First-principles data

According to LDA, CuPtNi2Al2 in Amm2 (remark: doubtful: it includes the strain energy of another functional's geometry) has a formation energy of -0.52 eV/atom.
According to LDA, Co7Hf2 in C2/m has a density of states within about 0.2 eV of the Fermi level of 1.546 states/eV per atom, a spin polarisation near the Fermi level of -53.11 % and a largest spin moment on one atom of 1.071 μB.
According to SevenNet-0 (machine-learned potential), BiScY2S6 in C2/m has a volume of 22.8 Å³/atom.
At the HSE06 level, NiCo in Pmma (at a pressure of 10 GPa) shows a magnetic moment of 1.34 μB/atom. In the lab, NiCo (alloy, Fm-3m) at ambient pressure shows a saturation moment per atom of 1.235 μB (magnetic induction).
At the PET-OMAD-S (machine-learned potential) level, rhodplumsite (Pb2Rh3S2) (ε_biax = -1.6% in the (0001) plane) shows an energy relative to the unstrained cell of 6.181 meV/atom and a mean in-plane stress, positive in tension of -3.460 GPa.
At the GGA-PBEsol level, In3PAsSb in Pm (-3.6% uniaxial strain along [100], other dimensions held) shows an energy relative to the unstrained cell of 11.12 meV/atom and a uniaxial stress, positive in tension of -3.388 GPa.
At the HSE06 level, lithium disulfide in I4/mmm shows a density of 1.565 g/cm³, a mean distance to the nearest neighbour of 2.270 Å, a lattice constant a of 4.435 Å, a lattice constant c of 8.416 Å and a mean distance from the S site to its first shell of neighbours of 2.079 Å.
According to SevenNet-0 (machine-learned potential), AuAgCu8 in P2/m (remark: without LO-TO splitting) has a highest zone-center phonon of 242 cm-1.
At the HSE06 level, Ir2CoAl2 in I4/mmm shows a formation energy of -0.69 eV/atom.
According to MACE-MPA-0 (machine-learned potential), CuNiSr2 in P6_3/mmc has an elastic constant C44 of 7.38 GPa, a Poisson's ratio (Hill average) of 0.289, a longitudinal speed of sound in a polycrystal of 3.298 km/s, a transverse speed of sound in a polycrystal of 1.796 km/s and an elastic Debye temperature of 190.6 K.
According to GGA-PBEsol, Ir3Au5 in P4/mmm has a density of states within about 0.2 eV of the Fermi level of 1.253 states/eV per atom.
According to HSE06, BaSrRhH5 in Imm2 (+2.4% uniaxial strain along [100]) (remark: doubtful: the k-points may have missed a band edge, or a crossing of bands) has a computed band gap of 0.99 eV.
According to r²SCAN+D3(BJ), AlPSnS in P3m1 has a computed smallest direct gap of 1.329 eV.
According to PET-OMAD-S (machine-learned potential), Cu2HgSiSeTe3 in P1 has a formation energy of -0.05 eV/atom.
According to rVV10, C4H5BrClN3 in P-1 (ε_biax = +1.5% in the (001) plane) has a volume of 12.0 Å³/atom. In the lab, unstrained C4H5BrClN3 (P-1) shows a volume of 11.97 Å³/atom (158 K, diffraction).
According to HSE06, CoPtPd2Si5 in P3m1 (-3% uniaxial strain along [0001]) has a density of states within about 0.2 eV of the Fermi level of 0.298 states/eV per atom, an energy relative to the unstrained cell of 5.248 meV/atom and a uniaxial stress, positive in tension of -3.612 GPa.
According to r²SCAN, FeIr4In3 in P4/mmm (on the lattice of FeIr4Al3) has a density of states within about 0.2 eV of the Fermi level of 0.555 states/eV per atom, a spin polarisation near the Fermi level of -50.14 %, an elastic constant C11 of 659.4 GPa, an elastic constant C12 of 260.2 GPa, an elastic constant C13 of 438.4 GPa and an elastic constant C33 of 448.6 GPa.
According to LDA, AlB4N3As2 in R3m has a density of states within about 0.2 eV of the Fermi level of 0.074 states/eV per atom.
At the MACE-MPA-0 (machine-learned potential) level, BiNiO4 in I4_1md shows a shear modulus (Hill average) of 48.19 GPa, a Young's modulus (Hill average) of 125.0 GPa, an elastic constant C11 of 191.6 GPa, an elastic constant C12 of 14.23 GPa, an elastic constant C13 of 78.77 GPa and an elastic constant C33 of 221.9 GPa.
According to PBEsol+SOC, SrVO3 in P21/m has a largest spin moment on one atom of 0.963 μB and a largest orbital moment on one atom, in size of 0.024 μB.
According to r²SCAN, AlNiPt2Co2 in C2/m (-3% uniaxial strain parallel to [001]) (remark: doubtful: the cells may be in different spin or electronic states, so their differences needn't come from the stated change) has a density of states within about 0.2 eV of the Fermi level of 0.785 states/eV per atom, a spin polarisation near the Fermi level of -56.16 % and a largest spin moment on one atom of 1.864 μB.
At the rVV10 level, alpha-O in C2/m (at 4.5 GPa) shows a largest spin moment on one atom of 0.646 μB.
At the GGA-PBEsol level, GdTe2 in P4/nmm (+1% uniaxial strain along [001]) shows a mean transverse strain of -0.199 %.
At the GGA-PBEsol level, ZrCu2Tl2Se4 in C2/m (ε_biax = +1% in the (001) plane) shows an energy relative to the unstrained cell of 1.008 meV/atom and a mean in-plane stress, positive in tension of 0.792 GPa.
According to GLLB-SC, hemusite (MoSnCu6S8) has a hole mass (harmonic mean over directions) of 0.563 m_e.
According to PET-OMAD-S (machine-learned potential), Al4N2AsSb in Pmm2 (-2% biaxial strain in the (100) plane) (remark: doubtful: it relaxed to a cell whose proportions differ from the given one's by over 8%) has an energy relative to the unstrained cell of 3.704 meV/atom and a mean in-plane stress, positive in tension of -1.784 GPa.
At the MN12-SX level, RbCsO8BrCl in R3m shows a computed band gap of 6.18 eV.
At the PET-MAD-S 1.6 (machine-learned potential) level, Ca4HgTe4S in Immm shows a lowest optical phonon at the zone centre (negative if imaginary) of -46.10 cm⁻¹.
According to HSE06, BaMnOsO6 in P312 (spins parallel) has a largest spin moment on one atom of 2.499 μB.
According to HSE06, Al4NiCo2Ir in R-3m has a formation energy of -0.80 eV/atom.
According to HSE06, α-sodium monouranate has a computed smallest direct gap of 3.890 eV.
At the rVV10 level, W2NbS3Te3 in Cm (ε_biax = -1.2% in the (100) plane) shows a density of states within about 0.2 eV of the Fermi level of 0.454 states/eV per atom, an energy relative to the unstrained cell of 2.045 meV/atom and a mean in-plane stress, positive in tension of -1.122 GPa.